Computed values

rutile O2W by RPBE → volume 11.4 Å³/atom; vs measured: O2W (P21/c): volume = 11.09 Å³/atom (diffraction)
Sc4InN5 (space group R-3m), +2.4% biaxial strain in the (0001) plane by DFT-PBE → volume 12.3 Å³/atom
Al8N5P3 (space group P3m1) by r2SCAN+D3(BJ) → volume 16.6 Å³/atom
Te8WZr (space group P422) by PET-OMat-S (machine-learned potential) → shear modulus (Hill average) 16.75 GPa, Young's modulus (Hill average) 41.03 GPa, elastic constant C11 60.38 GPa, elastic constant C12 13.15 GPa, elastic constant C13 3.47 GPa, elastic constant C33 62.69 GPa